{"formula": "Sn3PO4F3", "sg": "R3", "case": "biaxially strained by +1% in the (0001) plane", "xc": "PBEsol", "electron effective mass [electron masses]": 0.85}
{"formula": "cesium lead arsenide (CsPb4As3)", "sg": "P4/mmm", "xc": "r2SCAN", "density of states within about 0.2 eV of the Fermi level [states/eV per atom]": 0.269}
{"formula": "Pb2SeTe", "sg": "P4mm", "case": "+1% uniaxial strain along [001]", "xc": "r2SCAN", "mean transverse strain [%]": -0.111}
{"formula": "rock salt lithium bromide", "sg": "Fm-3m", "case": "applied [001]–[110] shear of +3.6%", "xc": "r2SCAN", "static dielectric constant": 14, "experimental value": "unstrained LiBr (Fm-3m): static permittivity 13.2 (single crystal, 293 K, at 1 kHz)"}
{"formula": "Al6PAs5", "sg": "Cm", "xc": "PET-MAD-S 1.6 (machine-learned potential)", "remark": "without LO-TO splitting", "highest zone-center phonon [cm⁻¹]": 415}
{"formula": "platinum ditelluride", "sg": "P-3m1", "xc": "LDA", "volume [Å³ per atom]": 23, "experimental value": "volume 24.43 Å³/atom (diffraction)"}
{"formula": "In2AlN2Sb", "sg": "Pm", "xc": "PBE", "remark": "doubtful: it includes the strain energy of another functional's geometry", "formation energy [eV per atom]": 0.0}
{"formula": "Ir2Cu3Al3", "sg": "C2/m", "xc": "PBEsol", "formation energy [eV per atom]": -0.4}
{"formula": "Na3Ag2Cl5", "sg": "C2/m", "xc": "PBEsol", "remark": "doubtful: it includes the strain energy of another functional's geometry", "formation energy [eV per atom]": -1.3}
{"formula": "As6SSe4Te4", "case": "sheet", "xc": "LDA", "remark": "doubtful", "ionization energy [eV]": 5.4}
{"formula": "Al5InGa2Sb2As6", "sg": "Pm", "xc": "PET-MAD-S 1.6 (machine-learned potential)", "formation energy [eV per atom]": -0.4}
{"formula": "scandium indium aluminum nitride (Sc4InAl2N7)", "sg": "R3m", "case": "-0.75% uniaxial deformation along [1-100]", "xc": "PET-OMat-S (machine-learned potential)", "volume [Å³ per atom]": 11}